Within PET-OMat-S (machine-learned potential), LaZn3C2 (P6/mmm, No. 191) (remark: without LO-TO splitting) is found to have a highest optical phonon frequency at Γ of 294 1/cm.
Within DFT-PBEsol, KCdBi (P4/nmm, No. 129) (remark: without LO-TO splitting) is found to have a highest optical phonon frequency at Γ of 131 1/cm.
GaB3N3As (Pmm2) was studied in SevenNet-l3i5 (machine-learned potential) (remark: doubtful: it includes the strain energy of another functional's geometry), where its formation enthalpy equals -0.2 eV/atom.
CuSbCl4 (P2/m) was studied in DFT-r2SCAN, where its hole effective mass mh* harmonically averaged over directions equals 1.017 m_e.
Within DFT-r2SCAN, LiBeP (P4/nmm) (+0.5% biaxial strain in the (001) plane) is found to have a mean atomic volume of 13 Å3/atom. Measurements on unstrained LiBeP (P4/nmm) find a volume of 13.15 Å³/atom (diffraction).
bcc Ni was studied in DFT-r2SCAN (remark: doubtful: the cell is unstable against strain in DFT), where its stiffness matrix element C11 equals 158.2 GPa, its stiffness matrix element C12 equals 240.2 GPa and its stiffness matrix element C44 equals 171.6 GPa.
NaLaS2 (I41/amd, No. 141) (Fdd2 before geometry optimization) was studied in PBE+D3 (remark: doubtful: it includes the strain energy of another functional's geometry), where its energy per atom referenced to the I41/amd structure equals 0.04 meV/atom.
Lu2Si2O7 (C2/m) was studied in DFT-PBEsol, where its lattice parameter along the a axis equals 6.746 Å, its cell length b equals 8.836 Å, its c-axis lattice parameter equals 4.741 Å, its density equals 6.226 g/cm³, its mean NN distance equals 1.739 Å and its conventional unit-cell parameter β equals 102.0 degrees. In experiments on it, a = 6.762, b = 8.835, c = 4.711 Å (293 K, X-ray diffraction, on the paper's own axes) and the density is 6.02 g/cm³ (type C (monoclinic), powder, 293 K, pycnometer).
Within PET-OMat-S (machine-learned potential), AgPd2Au (Cmmm, No. 65) is found to have a mean atomic volume of 17 Å3/atom.
Within DFT-PBEsol, hexagonal-diamond Ge (P63/mmc, No. 194) ((0001) plane strained biaxially by +2.4%, remaining dimensions unchanged) is found to have an energy difference ΔE with respect to the unstrained lattice of 13.19 meV/atom and a half-trace of the in-plane stress tensor (compression negative) of 3.717 GPa.
Within DFT-PBE, HgZnS2 (P3m1) is found to have a stiffness matrix element C44 of 18.16 GPa, a ν_VRH of 0.337, a longitudinal wave velocity of the polycrystalline aggregate of 3.818 km s⁻¹, a transverse elastic wave velocity in the polycrystal of 1.893 km s⁻¹ and a Debye characteristic temperature from elastic data of 220.9 K.
Within SevenNet-l3i5 (machine-learned potential), K2TaSbO6 (Fm-3m, No. 225) is found to have a formation enthalpy of -2.1 eV/atom.